CrB-type niobium monoboride, unit cell chosen so that c < a < b; r2SCAN; lattice parameter a 3.298 angstrom; unit-cell parameter b 8.745 angstrom; c-axis lattice parameter 3.167 angstrom [experimental value: a = 3.296, b = 8.722, c = 3.165 Å (polycrystal, 295 K, powder X-ray diffraction, on the paper's own axes)]
perovskite-phase BaTiO3, +3% biaxial strain in the (001) film plane, Amm2 symmetry, axes of the pseudocubic cell with a ≤ b; r2SCAN+rVV10 (remark: not checked against measurements); lattice parameter a 4.126 angstrom; unit cell parameter b 4.126 angstrom; c-axis lattice constant 3.897 angstrom; formula unit volume Vfu 66.34 Å³; average cation–anion–cation bond angle between linked octahedra 169.9 deg
ruthenium metal (Ru) [P6_3/mmc]; r2SCAN; lattice parameter a 2.704 angstrom; c-axis lattice parameter 4.263 angstrom
Gd-doped polar orthorhombic Hf0.5Zr0.5O2 (Pca2₁) with Gd on 6.25% of cation sites and charge-compensating vacancies on 1.56% of O sites, stress-free, Hf15Zr15Gd2O63 SQS supercell, one configuration; PBEsol (remark: not checked against measurements); lattice parameter a 5.259 angstrom; b-axis lattice parameter 5.053 angstrom; c-axis lattice parameter 5.088 angstrom
Ce-substituted Pca2₁ Hf0.5Zr0.5O2, 6.25% of cation sites, (111) layer biaxially strained by +1%, one Hf15Zr15Ce2O64 quasirandom cell, no configurational averaging; LDA (remark: not checked against measurements); lattice parameter a 5.233 angstrom; b-axis lattice parameter 5.050 angstrom; c-axis lattice parameter 5.062 angstrom
C11b molybdenum digermanide; PBEsol; lattice parameter a 3.297 angstrom; c-axis lattice parameter 8.190 angstrom [experimental value: a = 3.313, c = 8.195 Å (β, X-ray diffraction)]
polar orthorhombic (Pca21) ZrO2 with Yb on 18.8% of the cation sites and compensating vacancies on 4.69% of the O sites, stress-free, one quasi-random Zr26Yb6O61 cell; LDA (remark: not checked against measurements; the polar phase is strongly distorted); lattice parameter a 5.165 angstrom; b-axis lattice parameter 5.077 angstrom; c-axis lattice parameter 5.084 angstrom
anatase polymorph of TiO2 with substitution of 1 Ti by Y and 1 O by F in every 16 formula units, lowest-energy config. found, stress = 0, SG Pm, ideal anatase axes a ≤ b; r2SCAN+rVV10 (remark: not checked against measurements); lattice parameter a 3.779 angstrom; unit cell parameter b 3.802 angstrom; c-axis lattice constant 9.767 angstrom; formula unit volume Vfu 35.08 Å³; largest deviation of α, β or γ from 90° 0.1 deg